CH3KO4S (P21/c): theory against experiment

Volume. Measurements give 11.65 Å³/atom (130 K, diffraction). Calculations give 11.26 Å³/atom with r2SCAN+rVV10.